Simulation summary

Within PET-OMat-S (machine-learned potential), In2AlSb3 [I-4m2] is found to have a shear modulus (VRH average) of 20.26 GPa, a Hill Young's modulus EH of 51.96 GPa, an elastic tensor component C11 of 70.90 GPa, an elastic tensor component C12 of 17.40 GPa, an elastic tensor component C13 of 31.18 GPa and an elastic tensor component C33 of 56.91 GPa.

Within SevenNet-0 (machine-learned potential), NbAs [I41md] (at the lattice parameters of NbP) is found to have a shear modulus (VRH average) of 51.93 GPa, a Hill Young's modulus EH of 144.5 GPa, an elastic tensor component C11 of 344.6 GPa, an elastic tensor component C12 of 228.7 GPa, an elastic tensor component C13 of 186.5 GPa and an elastic tensor component C33 of 215.8 GPa.

Within SevenNet-0 (machine-learned potential), Sn2PbSi5 [P-42m] (at the lattice parameters of Sn2GeSi5) is found to have a shear modulus (VRH average) of 11.05 GPa, a Hill Young's modulus EH of 31.77 GPa, an elastic tensor component C11 of 100.5 GPa, an elastic tensor component C12 of 77.36 GPa, an elastic tensor component C13 of 77.36 GPa and an elastic tensor component C33 of 96.20 GPa.

Within MACE-MPA-0 (machine-learned potential), Th2Zn17 [R-3m] is found to have a shear modulus (VRH average) of 48.45 GPa, a Hill Young's modulus EH of 123.5 GPa, an elastic tensor component C11 of 155.6 GPa, an elastic tensor component C12 of 62.21 GPa, an elastic tensor component C13 of 55.05 GPa and an elastic tensor component C33 of 166.9 GPa.

In2PSb [P-4m2] was studied in DFT (PBE) (remark: doubtful), where its shear modulus (VRH average) equals 22.09 GPa, its Hill Young's modulus EH equals 57.09 GPa, its elastic tensor component C11 equals 76.84 GPa, its elastic tensor component C12 equals 25.38 GPa, its elastic tensor component C13 equals 34.70 GPa and its elastic tensor component C33 equals 68.08 GPa.

Within DFT (PBE), Hg2ZnTe3 [C2] is found to have a shear modulus (VRH average) of 10.70 GPa, a Hill Young's modulus EH of 26.36 GPa, a polycrystalline Poisson's ratio ν (Hill average) of 0.232, a longitudinal wave velocity of the polycrystalline aggregate of 2.038 km s⁻¹ and a shear sound speed (polycrystalline) of 1.204 km s⁻¹.

Within SevenNet-l3i5 (machine-learned potential), Mg6TeSO12 [R-3] is found to have a shear modulus (VRH average) of 64.71 GPa, a Hill Young's modulus EH of 167.9 GPa, an elastic tensor component C11 of 240.2 GPa, an elastic tensor component C12 of 106.1 GPa, an elastic tensor component C13 of 84.80 GPa and an elastic tensor component C33 of 216.5 GPa.

ScInO3 [R3c] was studied in MACE-MPA-0 (machine-learned potential), where its shear modulus (VRH average) equals 71.39 GPa, its Hill Young's modulus EH equals 186.7 GPa, its elastic tensor component C11 equals 274.4 GPa, its elastic tensor component C12 equals 134.2 GPa, its elastic tensor component C13 equals 103.9 GPa and its elastic tensor component C33 equals 234.2 GPa.

Within PET-OMAD-S+D3(BJ) (machine-learned potential), GeHf5N8 [Pm] is found to have a shear modulus (VRH average) of 47.96 GPa, a Hill Young's modulus EH of 129.6 GPa, a polycrystalline Poisson's ratio ν (Hill average) of 0.351, a longitudinal wave velocity of the polycrystalline aggregate of 4.920 km s⁻¹, a shear sound speed (polycrystalline) of 2.357 km s⁻¹ and a Debye temperature derived from elastic moduli of 321.4 K.

TiSiC2 [P-4m2] was studied in MACE-MPA-0 (machine-learned potential), where its shear modulus (VRH average) equals 44.22 GPa, its Hill Young's modulus EH equals 121.4 GPa, its elastic tensor component C11 equals 272.6 GPa, its elastic tensor component C12 equals 73.18 GPa, its elastic tensor component C13 equals 135.2 GPa and its elastic tensor component C33 equals 202.0 GPa.

Within MACE-MPA-0 (machine-learned potential), KTiPI [R3m] is found to have a shear modulus (VRH average) of 17.75 GPa, a Hill Young's modulus EH of 45.79 GPa, an elastic tensor component C11 of 65.54 GPa, an elastic tensor component C12 of 18.08 GPa, an elastic tensor component C13 of 24.20 GPa and an elastic tensor component C33 of 63.14 GPa.

In the lab, PbTiO3 (P4mm) shows a Young's modulus of 81 GPa (298 K), a C11 of 235 GPa (perovskite, 300 K, Brillouin scattering), a C12 of 90 GPa (tetragonal), a C13 of 70 GPa (tetragonal) and a C33 of 70 GPa (single crystal, Brillouin scattering). macedonite (PbTiO3) was studied in DFT (PBEsol), where its shear modulus (VRH average) equals 46.76 GPa, its Hill Young's modulus EH equals 117.7 GPa, its elastic tensor component C11 equals 249.9 GPa, its elastic tensor component C12 equals 104.2 GPa, its elastic tensor component C13 equals 75.06 GPa and its elastic tensor component C33 equals 51.55 GPa.

Hf2N2O [Cmc21] (at the lattice parameters of Ti2N2O) was studied in SevenNet-0 (machine-learned potential), where its shear modulus (VRH average) equals 24.04 GPa, its Hill Young's modulus EH equals 65.82 GPa, its polycrystalline Poisson's ratio ν (Hill average) equals 0.369, its longitudinal wave velocity of the polycrystalline aggregate equals 3.784 km s⁻¹, its shear sound speed (polycrystalline) equals 1.726 km s⁻¹ and its Debye temperature derived from elastic moduli equals 227.5 K.

Within SevenNet-0 (machine-learned potential), Sr2HfNbO6 [P4/mmm] is found to have a shear modulus (VRH average) of 69.50 GPa, a Hill Young's modulus EH of 182.1 GPa, an elastic tensor component C11 of 249.0 GPa, an elastic tensor component C12 of 143.3 GPa, an elastic tensor component C13 of 88.31 GPa and an elastic tensor component C33 of 302.2 GPa.

Within SevenNet-0 (machine-learned potential), Rb2Co3S4 [Fmmm] is found to have a shear modulus (VRH average) of 9.77 GPa, a Hill Young's modulus EH of 25.55 GPa, a polycrystalline Poisson's ratio ν (Hill average) of 0.307, a longitudinal wave velocity of the polycrystalline aggregate of 2.913 km s⁻¹, a shear sound speed (polycrystalline) of 1.536 km s⁻¹ and a Debye temperature derived from elastic moduli of 184.7 K.

Experimentally, ScRu (Pm-3m) has a Young's modulus of 155 GPa (B2). Within CHGNet 0.3.0 (machine-learned potential), B2 ScRu is found to have a shear modulus (VRH average) of 22.16 GPa, a Hill Young's modulus EH of 63.77 GPa, an elastic tensor component C11 of 213.0 GPa, an elastic tensor component C12 of 155.3 GPa, an elastic tensor component C44 of 18.54 GPa and a polycrystalline Poisson's ratio ν (Hill average) of 0.439.

Cd5Pb3Te8 [Cm] was studied in PET-MAD-S 1.6 (machine-learned potential), where its shear modulus (VRH average) equals 9.23 GPa, its Hill Young's modulus EH equals 24.71 GPa, its polycrystalline Poisson's ratio ν (Hill average) equals 0.339, its longitudinal wave velocity of the polycrystalline aggregate equals 2.440 km s⁻¹, its shear sound speed (polycrystalline) equals 1.205 km s⁻¹ and its Debye temperature derived from elastic moduli equals 122.0 K.

Within PET-OMat-S (machine-learned potential), CuGeSeTe [P4/mmm] is found to have a shear modulus (VRH average) of 27.31 GPa, a Hill Young's modulus EH of 71.80 GPa, an elastic tensor component C11 of 104.9 GPa, an elastic tensor component C12 of 76.98 GPa, an elastic tensor component C13 of 27.91 GPa and an elastic tensor component C33 of 112.2 GPa.

InAl2NAs2 [Imm2] was studied in PET-OMat-S (machine-learned potential), where its shear modulus (VRH average) equals 37.87 GPa, its Hill Young's modulus EH equals 98.23 GPa, its polycrystalline Poisson's ratio ν (Hill average) equals 0.297, its estimated Vickers hardness (empirical correlation) equals 5.718 GPa, its longitudinal wave velocity of the polycrystalline aggregate equals 5.370 km s⁻¹ and its shear sound speed (polycrystalline) equals 2.886 km s⁻¹.

Within PET-OMAD-S (machine-learned potential), ScInGaN3 [P3m1] is found to have a shear modulus (VRH average) of 93.50 GPa, a Hill Young's modulus EH of 241.7 GPa, an elastic tensor component C11 of 342.1 GPa, an elastic tensor component C12 of 149.3 GPa, an elastic tensor component C13 of 98.07 GPa and an elastic tensor component C33 of 371.7 GPa.

In the lab, Au (Fm-3m) shows a shear modulus of 27 GPa, a Young's modulus of 80 GPa, a C11 of 192.9 GPa (fcc, single crystal, 298 K, adiabatic), a C12 of 163.8 GPa (fcc, single crystal, 298 K) and a C44 of 42 GPa (fcc). Within MACE-MPA-0 (machine-learned potential), Au [Fm-3m] is found to have a shear modulus (VRH average) of 19.48 GPa, a Hill Young's modulus EH of 55.75 GPa, an elastic tensor component C11 of 150.9 GPa, an elastic tensor component C12 of 127.2 GPa and an elastic tensor component C44 of 27.16 GPa.

KPdIn [F-43m] was studied in SevenNet-0 (machine-learned potential), where its shear modulus (VRH average) equals 10.72 GPa, its Hill Young's modulus EH equals 28.86 GPa, its elastic tensor component C11 equals 59.76 GPa, its elastic tensor component C12 equals 17.03 GPa, its elastic tensor component C44 equals 6.49 GPa and its polycrystalline Poisson's ratio ν (Hill average) equals 0.346.

ScGa2AlO6 [R3] was studied in MACE-MPA-0 (machine-learned potential), where its shear modulus (VRH average) equals 85.11 GPa, its Hill Young's modulus EH equals 222.3 GPa, its elastic tensor component C11 equals 336.0 GPa, its elastic tensor component C12 equals 155.5 GPa, its elastic tensor component C13 equals 113.1 GPa and its elastic tensor component C33 equals 296.0 GPa.

Within SevenNet-0 (machine-learned potential), MoRhAl [Pmmm] is found to have a shear modulus (VRH average) of 26.73 GPa, a Hill Young's modulus EH of 75.95 GPa, a polycrystalline Poisson's ratio ν (Hill average) of 0.420, a longitudinal wave velocity of the polycrystalline aggregate of 5.232 km s⁻¹, a shear sound speed (polycrystalline) of 1.938 km s⁻¹ and a Debye temperature derived from elastic moduli of 252.0 K.